Computed values

When Th2BI2 (R-3m, #166) is calculated with r2SCAN+rVV10, the formation energy from the elements is -0.97 eV atom⁻¹.
We ran r2SCAN on Ti2TaTl (P4/mmm, #123) and found that its formation energy from the elements is -0.04 eV atom⁻¹.
We ran r2SCAN on Y3PdAl3Ge2 (P-62m, #189) and found that its formation energy from the elements is -0.89 eV atom⁻¹.
When V3C2 (R-3m, #166) is calculated with r2SCAN, the formation energy from the elements is -0.60 eV atom⁻¹.
We ran MS2 on LiN (Immm, #71) and found that its formation energy from the elements is -0.32 eV atom⁻¹.
When Ni3Zn5 (Cmmm, #65) is calculated with r2SCAN, the formation energy from the elements is -0.20 eV atom⁻¹.
When BaCaBi (I4/mmm, #139) is calculated with r2SCAN+rVV10, the formation energy from the elements is -1.05 eV atom⁻¹.
We ran r2SCAN on ZrRhCu (Cmcm, #63) and found that its formation energy from the elements is -0.58 eV atom⁻¹.
We ran r2SCAN on magnesium metasilicate (Pbca, #61) and found that its formation energy from the elements is -3.07 eV atom⁻¹. Measurements on MgSiO3 (Pbca) find a formation enthalpy of -3.2107 eV/atom (enstatite, 298 K).
We ran r2SCAN on MnFeSi (P-3m1, #164) and found that its formation energy from the elements is -0.27 eV atom⁻¹.
We ran r2SCAN+rVV10 on ZnTeO4 (P2_1/c, #14) and found that its formation energy from the elements is -1.32 eV atom⁻¹.
We ran r2SCAN on Nd3TmO6 (R-3, #148) and found that its formation energy from the elements is -3.72 eV atom⁻¹.
When PtTe2 (P-3m1) is calculated with vdW-DF3-opt2, the formation energy from the elements is -0.38 eV atom⁻¹. As measured, it has a formation enthalpy of -81 kJ/mol, or -0.28 eV/atom (powder, 298.15 K, calorimetry).
We ran r2SCAN on CuIn5S8 (P-42m) and found that its formation energy from the elements is -0.70 eV atom⁻¹.
When CaAlGeH (P4/nmm, #129) is calculated with r2SCAN, the formation energy from the elements is -0.54 eV atom⁻¹.
We ran r2SCAN on Y4GeN3 (P63/mmc) and found that its formation energy from the elements is -1.64 eV atom⁻¹.